Calculated properties

Q: What does r2SCAN give for Hf3Nb2Pt [Cmmm]?
A: The volume is 19.0 Å³ per atom.

Q: What does PBEsol give for Ti<sub>3</sub>MoPd<sub>2</sub> [P-3m1, trigonal] (P = 12 GPa)?
A: The volume is 14.3 Å³ per atom.

Task: estimate the MACE-MPA-0 (machine-learned potential) result for CaGa<sub>4</sub>O<sub>7</sub> [C2/c, monoclinic].
Answer: volume 14.1 Å³ per atom
In experiments on it, the volume is 13.36 Å³/atom (diffraction).

Task: estimate the HSE06 result for MgCd<sub>3</sub>Zn<sub>2</sub>O<sub>6</sub> [Cm, monoclinic].
Answer: volume 14.0 Å³ per atom

Task: estimate the PBEsol result for Cu<sub>2</sub>Al<sub>5</sub> [R-3m, rhombohedral] ((0001) in-plane biaxial strain of -0.8%).
Answer: volume 14.4 Å³ per atom

Task: estimate the PBEsol result for HfNb<sub>3</sub>Co<sub>8</sub>Al<sub>4</sub> [Pm-3m, cubic].
Answer: volume 12.9 Å³ per atom

Q: What does r2SCAN give for LiSe2 [Pa-3]?
A: The volume is 21.8 Å³ per atom.

Task: estimate the PBEsol result for ScTiMn<sub>4</sub> [P4/mmm, tetragonal].
Answer: volume 12.8 Å³ per atom